Q: What does DFT-LDA give for RuCaSrH$_{6}$ in F$\bar{4}$3m?
A: The polycrystalline shear modulus in the Voigt-Reuss-Hill approximation is 38.51 GPa, the VRH-averaged elastic modulus E is 95.47 GPa, the max. Γ phonon freq. (computed cell) is 1810 1/cm, the ΔH$_{mix}$ relative to Sr$_{2}$RuH$_{6}$ (Fm$\bar{3}$m) and Ca$_{2}$RuH$_{6}$ (Fm$\bar{3}$m) is 12.02 meV atom⁻¹, the Poisson's ratio ν$_{H}$ in the Hill approximation is 0.240 and the polycrystalline P-wave velocity is 5.248 km s⁻¹.

Q: What does r2SCAN+rVV10+SOC give for the AuCuLaGe$_{2}$ (100) surface in I$\bar{4}$m2 (4.3 Å film)?
A: The workfunction is 4.1 eV.

Q: What does rev-vdW-DF2 give for $\mathrm{Ti_{Sn}}$ in SnPd$_{2}$ in Pnma (1 in 8)?
A: The N(E) within ~0.4 eV of E$_{F}$ is 0.424 states/eV per atom.

Q: What does hybrid DFT (HSE06) give for the Al$_{6}$Cu$_{2}$Ru (0001) surface in P$\bar{3}$m1 (10.2 Å film) (remark: doubtful: it includes the strain energy of another functional's geometry)?
A: The E$_{surf}$ is 1.4 J/m^2.

Task: estimate the v2-sregTM result for Ti2RhCuAl8 in P4/mmm.
Answer: N(E) within ~0.4 eV of E$_{F}$ 0.532 states/eV per atom

Q: What does SevenNet-0 (machine-learned potential) give for Sn$_{2}$Hg$_{2}$Ag$_{4}$SOTe$_{6}$ in Cm?
A: The enthalpy of formation is -0.2 eV per atom.

Q: What does vdW-DF-C09 give for $\mathrm{Ga_{Pb}}$ (site 1 of 3) in Sn$_{2}$Pb$_{3}$Se$_{4}$Te in Cm (1 in 9)?
A: The calculated HOMO-LUMO gap is 0.000 eV.

Q: What does DFT (r2SCAN) give for $\mathrm{Zr_{Hf}}$ (8-fold site) in Sn$_{3}$Hf$_{5}$ in P6$_{3}$/mcm (1 in 20)?
A: The substitution energy E$_{sub}$ is -0.3 eV.

Q: What does DFT (PBEsol) give for Sn$_{3}$Ni$_{4}$Pd$_{4}$Ge in Cm?
A: The incompressibility is 154 GPa.

Q: What does DFT (r2SCAN) give for CrRbSe$_{2}$ in R$\bar{3}$m?
A: The hole eff. mass (directional harmonic avg.) is 0.728 m_e and the maximum local spin moment is 3.143 μ_B.

Q: What does DFT (PBEsol) give for $\mathrm{As_{Ge}}$ (site 1 of 2) in Fe$_{3}$Mn$_{3}$Ge$_{2}$ in P$\bar{6}$m2 (1 in 6)?
A: The N(E) within ~0.4 eV of E$_{F}$ is 0.995 states/eV per atom, the spin polarisation in the vicinity of the Fermi level is 3.17 % and the maximum local spin moment is 1.693 μ_B.

Task: estimate the hybrid DFT (HSE06) result for neutral $\mathrm{Al_{In}}$ (site 2 of 5) in AlIn$_{7}$As$_{8}$ in Pmm2 (32-atom cell).
Answer: calculated largest E$_{g}$ near the Fermi energy 0.670 eV and calculated HOMO-LUMO gap 0.670 eV

Q: What does MS0 give for the (100) surface of PtSnS in Pca21 (9.2 Å film) (remark: doubtful: it includes the strain energy of another functional's geometry)?
A: The E$_{surf}$ is 1.1 J/m^2.

Q: What does hybrid DFT (HSE06) give for $\mathrm{As_{Se}}$ in Hg$_{4}$SSe$_{2}$Te in Pmm2 (1 in 8) (remark: doubtful: it includes the strain energy of another functional's geometry)?
A: The substitution energy E$_{sub}$ is 1.5 eV.

Q: What does DFT-LDA give for $\mathrm{Ga_{Si}}$ (site 3 of 8) in 24R-SiC (12.5% Ga) (remark: doubtful)?
A: The total spin moment m$_{s}$ of the cell is 0.152 μ_B and the maximum local spin moment is 0.111 μ_B.

Q: What does hybrid DFT (HSE06) give for Mg$_{4}$TeS$_{3}$ in Cm?
A: The polycrystalline shear modulus in the Voigt-Reuss-Hill approximation is 18.08 GPa, the VRH-averaged elastic modulus E is 48.57 GPa, the ΔH$_{mix}$ relative to MgTe (P63mc) and MgS (P63mc) is 49.65 meV atom⁻¹, the Poisson's ratio ν$_{H}$ in the Hill approximation is 0.343, the polycrystalline P-wave velocity is 5.340 km s⁻¹ and the v$_{t}$ (polycrystal) is 2.608 km s⁻¹.

Experimentally, undoped VScO4 (I41/amd) has an optical gap of 3.49 eV (77 K, lowest band of the luminescence excitation spectrum).
Task: estimate the hybrid DFT (HSE06) result for $\mathrm{Pd_{V}}$ in zircon VScO$_{4}$ (1 in 8) (remark: doubtful).
Answer: calculated largest E$_{g}$ near the Fermi energy 1.824 eV

Task: estimate the DFT (PBEsol) result for LaGa2 in P6/mmm.
Answer: single-crystal elastic constant C33 105.3 GPa, single-crystal elastic constant C44 60.19 GPa, Poisson's ratio ν$_{H}$ in the Hill approximation 0.195, polycrystalline P-wave velocity 4.734 km s⁻¹, v$_{t}$ (polycrystal) 2.913 km s⁻¹ and Debye temperature Θ$_{D}$ from the average sound velocity 336.1 K

Task: estimate the r2SCAN+rVV10 result for Al substituting for Pb in TiPdPb in F-43m (1 in 8) (remark: doubtful).
Answer: total spin moment m$_{s}$ of the cell 0.000 μ_B and maximum local spin moment 0.000 μ_B

Q: What does DFT (r2SCAN) give for the NiPt$_{2}$Fe$_{3}$ (110) surface in P4/mmm (3.7 Å film)?
A: The magnetic moment per atom is 1.9 μB/atom.

Q: What does HISS give for a neutral Pd-on-In antisite in Mg3Rh2PdIn3 in P-62m (27-atom cell)?
A: The N(E) within ~0.4 eV of E$_{F}$ is 0.340 states/eV per atom.

Q: What does PET-OMAD-S (machine-learned potential) give for neutral $\mathrm{V_{N}}$ (6-fold site) in TiZr$_{3}$Hf$_{3}$N$_{8}$ in R$\bar{3}$m (60-atom cell, from the pure elements)?
A: The formation energy E$_{f}$ is 4.6 eV.

Task: estimate the MS0 result for $\mathrm{Al_{Mg}}$ (site 2 of 3) in Mg$_{3}$Ba$_{2}$Si$_{4}$ in C2/m (8.33% Al).
Answer: N(E) within ~0.4 eV of E$_{F}$ 0.256 states/eV per atom

Task: estimate the DFT (PBEsol) result for the Cu$_{2}$SiSe$_{3}$ (100) surface in Imm2 (11.7 Å film).
Answer: E$_{surf}$ 0.2 J/m^2

Q: What does hybrid DFT (HSE06) give for the PbZnYb (10$\bar{1}$0) surface in P6$_{3}$mc (16.3 Å film) (remark: doubtful: it includes the strain energy of another functional's geometry)?
A: The E$_{surf}$ is 1.0 J/m^2.

In the lab, SnO2 (P42/mnm) shows an electron affinity of 4.8 eV.
Q: What does HSEsol give for the tetragonal rutile SnO$_{2}$ (101) surface (10.7 Å film)?
A: The electron affinity χ is 6.1 eV.

Task: estimate the DFT (r2SCAN) result for $\mathrm{In_{Ti}}$ in Cu3Au-type Ir$_{3}$Ti (1 in 8).
Answer: N(E) within ~0.4 eV of E$_{F}$ 0.738 states/eV per atom

Task: estimate the hybrid DFT (HSE06) result for neutral $\mathrm{V_{Fe}}$ in AlFeRuMn in R3m (32-atom cell, from the pure elements) (remark: doubtful: it includes the strain energy of another functional's geometry).
Answer: formation energy E$_{f}$ 0.1 eV

Q: What does hybrid DFT (HSE06) give for a sheet of MnNb2S6 in C2/m (1 layer) (remark: not the ground state)?
A: The calculated E$_{g}$ is 0.0 eV.

Task: estimate the r2SCAN+rVV10 result for neutral $\mathrm{V_{Pd}}$ in AlPdSr$_{2}$ in R3m (28-atom cell).
Answer: N(E) within ~0.4 eV of E$_{F}$ 0.832 states/eV per atom

Task: estimate the HISS result for the (100) surface of Cs2TlVSe4 in I-42m (4.2 Å film) (remark: doubtful: it includes the strain energy of another functional's geometry).
Answer: E$_{surf}$ 0.2 J/m^2

Task: estimate the hybrid DFT (HSE06) result for Ca$_{10}$H$_{10}$BrCl$_{19}$ in P1.
Answer: calculated largest E$_{g}$ near the Fermi energy 7.120 eV and calculated HOMO-LUMO gap 7.120 eV